Simulation summary

DFT (r2SCAN) predicts that Ru<sub>2</sub>CaSr<sub>3</sub>O<sub>9</sub> (space group P2<sub>1</sub>/c) has a maximum local moment m<sub>max</sub> of 1.44 Bohr magnetons, a μ_0M_s of 0.00 T and an energy change from FM to the most stable non-FM ordering of -93 meV per magnetic atom. In the lab, Ru2CaSr3O9 (P21/c) shows an ordered moment of 1.77 μB (for Ru, 1.5 K, neutron powder diffraction).
DFT (r2SCAN) predicts that Al<sub>2</sub>MgGeN<sub>4</sub> (space group I-42m) has a bulk modulus B<sub>0</sub> of 189 GPa.
r2SCAN+rVV10 gives TaNi3 (space group Pmmn) a bulk modulus B<sub>0</sub> of 252 GPa.
RPBE gives the (601) surface of Ba3Cu4As4 (space group C2/m) a RPBE-calculated adsorption energy E<sub>ads</sub> for OH of -1.46 eV, a RPBE-calculated adsorption energy E<sub>ads</sub> for OOH of 2.11 eV and a RPBE adsorption energy difference (OH minus OOH) of -3.571 eV.
DFT (r2SCAN) gives the (211) facet of AlPd<sub>8</sub> (space group I4/mmm) a work function Φ of 4.72 eV.
DFT (r2SCAN) gives Ga<sub>2</sub>La (space group P6/mmm) a formation energy of -0.82 eV atom⁻¹. Measurements on Ga2La (P6/mmm) find a formation enthalpy of -207 kJ/mol (298.15 K, liquid gallium solution calorimetry).
HSE06 with spin-orbit coupling gives PbTeSe<sub>3</sub> (space group Pnma) an E<sub>g</sub>,dir − E<sub>g</sub> (HSE06+SOC) of 0.24 eV and an E<sub>g</sub>(HSE06) − E<sub>g</sub>(HSE06+SOC) of 0.10 eV.
DFT (r2SCAN) gives the (100) facet of half-Heusler SnPdZr a work function Φ of 3.75 eV.
DFT-PBEsol gives Ti<sub>4</sub>GaN<sub>3</sub> (space group P6<sub>3</sub>/mmc) a V/N of 10.9 A^3/atom.
DFT (r2SCAN) predicts that the (10-10) facet of Zr<sub>3</sub>HfO (space group R-3) has a specific surface energy of 1.97 J/m^2.
DFT (r2SCAN) gives In<sub>2</sub>CoLa<sub>6</sub> (space group Amm2) a net spin moment of 0.00 μB per atom.
DFT (r2SCAN) predicts that Tc<sub>2</sub>MoB (space group Cmcm) has a density of 10.18 g cm⁻³, an energy above the lowest-energy combination of other phases of -35 meV atom⁻¹, a cohesive energy per atom of 6.41 eV atom⁻¹ and a density of states at the Fermi energy of 0.51 per eV per atom.